Computed values

At2Cd (space group R-3m), 2D sheet, 4 layers by TASK → hole mass (harmonic mean over directions) 0.788 m_e
AgBaP (space group P6_3/mmc) by DFT-HSE06 → lattice constant a 4.507 Å, lattice constant c 8.927 Å, density 5.839 g/cm³, mean distance to the nearest neighbour 2.878 Å, shortest distance between two atoms 2.602 Å [experimental value: a = 4.496 Å (X-ray diffraction)]
Sr4PbSe5 (space group I4/m), (100) surface, 19.6 Å film by DFT-HSE06 → electron affinity 2.14 eV
SrMg2Ag9 (space group C2/m), Zn substituting for Ag (site 1 of 3), 1 in 27 by DFT-r2SCAN → substitution energy -0.30 eV
HfPtSi (space group P21/m) by PET-OMat-S (machine-learned potential) → volume 16.3 Å³ per atom [experimental value: HfPtSi (Pnma): volume = 15.91 Å³/atom (diffraction)]
Al5RhRu4(1 1 0) slab (space group P4/mmm), 8.4 Å film by DFT-HSE06 → work function 4.89 eV
Na4NiO6Te (space group P-1), neutral O monovacancy (site 3 of 6), 48-atom cell by DFT-HSE06 → largest shift of a host atom 0.377 Å
MgCdZnSe3 (space group Cm), neutral Mg vacancy, 36-atom cell by DFT-r2SCAN → net spin moment of the cell 1.912 μB, largest spin moment on one atom 0.279 μB